Calculated properties

Formula & Space group & Case & Method & Remark & Result & experimental value \\
\hline
cubic diamond (C) & - & - & GGA-PBE & - & bulk modulus B0 434 GPa & bulk modulus 443 GPa (diamond, polycrystal, CVD diamond) \\
BaMnO3 & P63mc & - & B3LYP & - & mean atomic volume 14.1 Å^3/atom & BaMnO3 (P63/mmc): volume 13.54 Å³/atom (diffraction) \\
sapphire (Al2O3) & - & - & BLYP & - & longitudinal velocity of sound 10.4 km/s; transverse sound velocity 6.06 km/s; Debye temperature 961 K & longitudinal speed of sound 10.88 km/s (300 K, isotropic average from single-crystal moduli), transverse speed of sound 6.24 km/s (sapphire, single crystal, average over crystal directions), Debye temperature 1030 K (hexagonal) \\
full-Heusler Fe2VSn & - & - & RPBE & in its own antiferromagnetic order & net magnetization 0.00 μB/atom & - \\
beta-Na2S2 & - & - & HSE06+D3 & - & lattice parameter a 4.372 angstrom; cell parameter along the c axis 9.883 angstrom & a = 4.494, c = 10.228 Å (β, Li2O2 type, X-ray diffraction) \\
face-centered cubic Ag & - & - & HSE06+D3 & - & mean atomic volume 16.5 Å^3/atom & volume 17.06 Å³/atom (diffraction) \\
BiVO2(SeO3)2 & P21/c & geometry: r2SCAN & B3LYP & it relaxed far from the starting structure & theoretical E_gap 3.78 eV & - \\
chalcopyrite ZnGeAs2 & I-42d & - & AM05 & - & elastic stiffness c33 103 GPa; elastic stiffness c44 52.8 GPa; elastic stiffness c66 52.0 GPa & - \\
D022 VNi3 & I4/mmm & - & GGA-PBEsol & - & site-resolved spin magnetic moment of V 0.00 Bohr magnetons; site-resolved spin magnetic moment of Ni 0.00 Bohr magnetons & - \\
RbAuCl4 & C2/c & - & vdW-DF2 & - & lattice parameter a 12.534 angstrom; lattice constant b 5.891 angstrom; cell parameter along the c axis 10.225 angstrom; β angle 102.03 ° & b = 5.902 Å (crystal structure determination, on the paper's own axes) \\
MoBr3 & Pmmn & - & r2SCAN+D4 & in its own antiferromagnetic order & net magnetization 0.00 μB/atom & - \\
A15 V3Ga & - & - & MS2 & - & site-resolved spin magnetic moment of V 0.89 Bohr magnetons & - \\